Calculated properties

InAl2AsSb2 (space group P3m1), (11-20) surface, 8.7 Å film
functional: DFT-LDA
calculated band gap: 0.9 eV

ordered MoSe0.5STe0.5, 2D sheet
functional: PBE0@PBE
remark: doubtful
ionization potential: 5.6 eV

ordered Hf0.75Ti0.25C(11-20) (space group R-3m), 6.4 Å thick
functional: DFT-LDA
surface energy: 3.9 J/m2

HLi4P (space group C2/c), C_{P} defect, site fraction 1/4
functional: DFT (PBEsol)
lattice constant a: 7.666 Å
lattice constant b: 11.57 Å
lattice constant c: 5.538 Å
mean distance from the doped site to its 8 nearest neighbours: 2.221 Å
change in volume per atom: -8.467 %

VMoN2 (space group P-3m1)
functional: DFT (PBE)
density of states within about 0.2 eV of the Fermi level: 0.471 states/eV per atom
mean Fermi velocity: 4.896 10⁵ m/s

CSi2(100) (space group Imm2), 9.7 Å thick
functional: Tersoff (force field)
surface energy: 1.6 J/m2

PtSTe, 2D sheet
functional: DFT (PBEsol)
hole mass (harmonic mean over directions): 0.987 m_e

GaVC2 (space group P63mc)
functional: DFT (PBE)
hole mass (harmonic mean over directions): 0.526 m_e
shear modulus (Hill average): 57.54 GPa
Young's modulus (Hill average): 154.2 GPa
elastic constant C11: 262.1 GPa
elastic constant C12: 134.1 GPa

MoPt2(010) (space group Immm), 9.8 Å thick
functional: EAM (force field)
surface energy: 2.2 J/m2

InSn(010) (space group C2/m), 4.9 Å thick
functional: DFT (PBEsol)
mean distance to the nearest neighbour: 3.166 Å
distance between the film's outermost nuclei: 3.220 Å
shortest distance between two atoms: 3.015 Å

InGaS3 (space group R32), (10-10) surface, 5.5 Å film
functional: DFT (PBE)
remark: doubtful: it includes the strain energy of another functional's geometry
surface energy: 0.1 J/m2

Mo (space group Im-3m), (110) surface, 15.5 Å film
functional: r2SCAN+D3(BJ)-ATM
calculated band gap: 0.0 eV
observed: bulk Mo (Im-3m): band gap 0 eV (a metal, no gap)

MoNbTe4 (space group P-6m2), Fe substituting for Mo, 1 in 4
functional: DFT-LDA
remark: doubtful: it includes the strain energy of another functional's geometry
substitution energy: 1.6 eV

As2CaPd2(100) (space group I4/mmm), 4.4 Å thick
functional: revPBE
calculated band gap: 0.0 eV
observed: bulk As2CaPd2 (ThCr2Si2 type, collapsed tetragonal, I4/mmm): band gap 0 eV (a metal, no gap)

ordered Sn0.5Ge0.5S (space group Pmc2_1), 2D sheet, number of layers: 3
functional: HSE06@PBE
remark: doubtful
ionization potential: 4.4 eV

Pt2Mo-type Ni2V(010) (space group Immm), 7.0 Å thick
functional: r2SCAN meta-GGA
work function: 4.5 eV

HfTaTe4 (space group P2/m), 2D sheet, 1-layer slab
functional: optB88-vdW
remark: doubtful: it includes the strain energy of another functional's geometry
formation energy: -0.4 eV/atom

ordered Ta0.5Nb0.5Co3 (space group P4/mmm), neutral V_{Nb} defect, 32-atom supercell, referenced to the pure elements
functional: SevenNet-0 (machine-learned potential)
formation energy: 2.6 eV

Mg2O7Zn5 (space group R3m)
functional: HSE06 hybrid DFT
calculated widest gap near the Fermi level: 2.801 eV
calculated gap between filled and empty levels: 2.801 eV

NbS4Sb (space group P-6m2), W_{Nb} defect, site fraction 1/4
functional: PBE+D3(BJ)
remark: doubtful
density of states within about 0.4 eV of the Fermi level: 0.484 states/eV per atom

MoS3SeTi (space group P3m1), neutral Se_{S} defect (site 2 of 3), calculated in a cell of 24 atoms
functional: r2SCAN meta-GGA
remark: doubtful
density of states within about 0.4 eV of the Fermi level: 0.273 states/eV per atom

CHf3NZr(010) (space group Amm2), 15.1 Å thick
functional: r2SCAN meta-GGA
density of states within about 0.2 eV of the Fermi level: 0.551 states/eV per atom

Ag3Ni2, (100)-oriented film, thickness of about 8 Å, with substitution of the outermost Ag by Cu
functional: DFT (PBE)
remark: doubtful
density of states within about 0.2 eV of the Fermi level: 0.904 states/eV per atom
spin polarisation near the Fermi level: -40.47 %

AsCd2MgP (space group P3m1), neutral V_{Mg} defect, 30-atom supercell, referenced to the pure elements
functional: PET-OMat-S (machine-learned potential)
formation energy: 1.7 eV

Al2BN3 (space group Amm2)
functional: rev-vdW-DF2
volume: 11 Å³/atom

Ag2BaS4Ti (space group I222)
functional: r2SCAN meta-GGA
formation energy: -1.3 eV/atom

AlInSe4Zn (space group I-4)
functional: HSE06@PBE
calculated widest gap near the Fermi level: 2.508 eV
calculated gap between filled and empty levels: 2.508 eV

ordered Al0.75In0.25P0.25As0.75 (space group Amm2), neutral V_{As} defect (next to 3 Al and 1 In), calculated in a cell of 32 atoms
functional: HSEsol
remark: doubtful
net spin moment of the cell: 0.500 μB
largest spin moment on one atom: 0.037 μB

AgMg2, (001)-oriented film, thickness of about 10 Å, with substitution of the outermost Mg by Zn
functional: optB88-vdW
remark: doubtful
density of states within about 0.2 eV of the Fermi level: 0.315 states/eV per atom

As2Ga2InSb(11-20) (space group P3m1), 4.3 Å thick
functional: r2SCAN+D3(BJ)
electron affinity: 3.7 eV

InAlB2Sb4 (space group Cm), (010) surface, 6.1 Å film
functional: DFT (PBEsol)
electron affinity: 3.9 eV

Ge5SiTa3(001) (space group C2), 6.8 Å thick
functional: DFT (PBE)
work function: 4.3 eV